{"compound": "ferric orthophosphate-II", "system": "+1% (001) biaxial strain", "measured": "FePO4 (Pnma): ordered moment 4.15 μB (for Fe, at 2 K, by neutron diffraction, on a powder)", "method": "DFT-PBEsol", "maximum local spin moment [μB]": 3.858}
{"compound": "thiospinel manganese thiochromite", "measured": "ordered moment 4.7 μB (powder, for Mn, 4.2 K, neutron diffraction)", "method": "DFT-PBE", "remark": "not the ground state", "maximum local spin moment [μB]": 4.082}
{"compound": "AlGaFeO₄", "space_group": "Imma, #74", "method": "DFT-r2SCAN", "maximum local spin moment [μB]": 3.600}
{"compound": "VMnO₄", "space_group": "Pmn2₁, #31", "system": "+2.25% [100]/[001] shear strain", "method": "DFT-HSE06", "maximum local spin moment [μB]": 2.694}
{"compound": "Ca2TiMnO6", "space_group": "P4/mmm", "system": "on the lattice of Sr2TiMnO6", "method": "DFT-PBE", "maximum local spin moment [μB]": 2.677}
{"compound": "MnCd₂MgS₄", "space_group": "Pm, #6", "system": "+1.8% [100]/[001] shear strain", "method": "DFT-PBE", "maximum local spin moment [μB]": 4.122}
{"compound": "Rb4Mn3O6", "space_group": "P-1", "method": "PBE+U", "maximum local spin moment [μB]": 3.720}
{"compound": "TiCoTlF₇", "space_group": "Cmcm, #63", "method": "DFT-r2SCAN", "maximum local spin moment [μB]": 2.770}
{"compound": "MnCdTe₂", "space_group": "Cm, #8", "system": "uniaxial [010] strain of +3.6%", "method": "DFT-r2SCAN", "maximum local spin moment [μB]": 4.228}
{"compound": "YCoF6", "space_group": "P42/mcm", "method": "PBE+U", "maximum local spin moment [μB]": 3.290}
{"compound": "Ti₂MnCdO₆", "space_group": "R3, #146", "system": "+0.75% (0001) biaxial strain", "method": "DFT-PBE", "maximum local spin moment [μB]": 4.019, "elastic strain energy [meV per atom]": 1.276, "mean in-plane stress σ∥ (positive = tensile) [GPa]": 2.488}
{"compound": "MoLiP₂O₈", "space_group": "P2₁/c, #14", "system": "uniaxial ε_[100] = -4.5%, ε⊥ = 0", "method": "DFT-PBE", "maximum local spin moment [μB]": 0.849, "elastic strain energy [meV per atom]": 16.13, "uniaxial normal stress (compression negative) [GPa]": -8.600}